Benchmark for Sr2Sb (I4/mmm)

Volume
- calculated, r²SCAN: 37.76 Å³/atom
- calculated, HSEsol: 36.46 Å³/atom
- calculated, PET-MAD-S 1.6 (machine-learned potential): 37.18 Å³/atom
- calculated, GAM: 40.05 Å³/atom
- calculated, LDA: 34.38 Å³/atom
- calculated, GGA-PBEsol: 36.08 Å³/atom
- calculated, r2SCAN+rVV10: 37.09 Å³/atom
- calculated, rev-vdW-DF2: 36.7 Å³/atom
- calculated, MACE-MPA-0 (machine-learned potential): 37.8 Å³/atom
- measured: 36.29 Å³/atom (diffraction)

Lattice constant a
- calculated, r²SCAN: 5.051 Å
- measured: 5 Å (X-ray diffraction)
- measured: 5.002 Å (diffraction)

Lattice constant c
- calculated, r²SCAN: 17.8 Å
- measured: 17.41 Å (X-ray diffraction)
- measured: 17.405 Å (diffraction)